* Sc2GaN3 (space group P-3m1, No. 164), lattice parameters set to Sc2AlN3 values: GGA-PBE theoretical smallest direct gap 1.948 eV
* Cd3BeSe3Te (space group P3m1, No. 156): GGA-PBEsol electron effective mass 0.09 electron masses
* hexagonal WC: SCAN volume 10.3 Å³ per atom; vs observed: volume = 10.32 Å³/atom (diffraction)
* LiAlHf2O6 (space group P4/mmm, No. 123): r2SCAN meta-GGA theoretical smallest direct gap 0.810 eV
* NbMn (space group R-3m, No. 166): GGA-PBE formation energy 0.28 eV per atom
* R-Nb2O5 (space group C2/m), +0.5% uniaxial strain along [010]: GGA-PBEsol lattice constant a 12.83 Å, lattice constant b 3.842 Å, lattice constant c 3.956 Å, density 4.525 g/cm³, mean distance to the nearest neighbour 1.862 Å, shortest distance from Nb to its first shell of neighbours 1.786 Å; vs observed: unstrained Nb2O5 (phase not stated): density = 4.6 g/cm³ (given as specific gravity)
* LiLaZn4Ge4 (space group P4mm, No. 99), uniaxial strain ε = -3% along [110]: PET-OMAD-S (machine-learned potential) volume 18.5 Å³ per atom
* Ga2Al2N3As (space group P3m1, No. 156): GGA-PBE formation energy -0.55 eV per atom
* GeSn4C5 (space group R3m): DFT-LDA formation energy 1.05 eV per atom
* orthorhombic SnSe (space group Pnma, No. 62), uniaxial strain ε = +0.75% along [010]: GW (G0W0@PBE) theoretical smallest direct gap 0.976 eV; vs observed: unstrained SnSe (Pnma): smallest direct gap = 1.3 eV (bulk)
* Sc5InN6 (space group P2/m), +2% uniaxial strain along [010]: GGA-PBE hole mass (harmonic mean over directions) 0.445 m_e, energy relative to the unstrained cell 4.952 meV/atom, uniaxial stress, positive in tension 6.660 GPa
* CeNi2Ga2 (space group I4/mmm, No. 139): PW91 (remark: doubtful) magnetic moment 0.08 μB per atom
* Pt3Cd7 (space group Im-3m, No. 229): r2SCAN meta-GGA volume 21.3 Å³ per atom
* TiGeO4 (space group Pnc2, No. 30): SCAN (remark: doubtful) hole mass (harmonic mean over directions) 1.931 m_e
* γ-SnF2 (space group P41212): GGA-PBEsol volume 17.4 Å³ per atom; vs observed: SnF2 (P212121): volume = 18.11 Å³/atom (diffraction)
* W3MoO12 (space group I4mm, No. 107): GGA-PBEsol (remark: doubtful) electron effective mass 0.23 electron masses
* Sr2AlBiO6 (space group P4/mmm): GGA-PBEsol elastic constant C44 85.39 GPa, Poisson's ratio (Hill average) 0.229, longitudinal speed of sound in a polycrystal 6.347 km/s, transverse speed of sound in a polycrystal 3.765 km/s, elastic Debye temperature 529.0 K
* CuGaO2 (space group P-6m2): MACE-MPA-0 (machine-learned potential) elastic constant C44 39.98 GPa, Poisson's ratio (Hill average) 0.454
* ZnB4Pb (space group Pmmm, No. 47): GGA-PBE density of states within about 0.2 eV of the Fermi level 0.244 states/eV per atom
* SrSbFeMnO6 (space group R3, No. 146): TPSS largest spin moment on one atom 2.722 μB
* TaTi3Se8 (space group P-3m1, No. 164), (0001)-plane biaxial strain: +3.6%: GGA-PBE density of states within about 0.4 eV of the Fermi level 0.400 states/eV per atom
* ZnCdIn4Se8 (space group C2): GGA-PBEsol electron effective mass 0.09 electron masses
* Zn2Al5 (space group C2/m, No. 12), (001)-plane biaxial strain: -3%: MACE-MPA-0 (machine-learned potential) volume 15.8 Å³ per atom
* TaNbAsP (space group Imm2, No. 44), (001)-plane biaxial strain: +1.5%: vdW-DF mean Fermi velocity 3.351 10⁵ m/s
* CuGaS2 (space group P3m1), -3% biaxial strain in the (0001) plane: GGA-PBEsol theoretical band gap 0.00 eV; vs observed: unstrained CuGaS2 (chalcopyrite, I-42d): band gap = 2.43 eV (300 K)
* CaPb2 (space group P63/mmc, No. 194), lattice parameters set to CaIn2 values: SevenNet-l3i5 (machine-learned potential) highest zone-centre vibration of the computed cell 154.3 cm⁻¹
* ZrV4N5 (space group Immm, No. 71), +2.4% uniaxial deformation along [100], cell otherwise fixed: r2SCAN meta-GGA theoretical band gap 0.00 eV
* Zn2ZrTiO6 (space group R3): PW91 theoretical band gap 3.28 eV
* CdHg4Se5 (space group Imm2, No. 44): r2SCAN meta-GGA density 7.362 g/cm³, mean distance to the nearest neighbour 2.671 Å, lattice constant a 4.379 Å, lattice constant b 21.86 Å, lattice constant c 6.171 Å, mean distance from the Se site to its 4 nearest neighbours 2.677 Å
* SrCaRu2O6 (space group P4/mmm, No. 123), P = 8 GPa: GGA-PBEsol (remark: doubtful) density of states within about 0.2 eV of the Fermi level 0.503 states/eV per atom, largest spin moment on one atom 1.111 μB
* NbBiBr (space group P3m1, No. 156): PBE+D3(BJ) density of states within about 0.2 eV of the Fermi level 0.643 states/eV per atom, mean Fermi velocity 3.883 10⁵ m/s
* Si (space group Ia-3), -1% biaxial strain in the (001) plane: EDIP (force field) volume 18.6 Å³ per atom; vs observed: unstrained Si (Ia-3): volume = 18.26 Å³/atom (diffraction)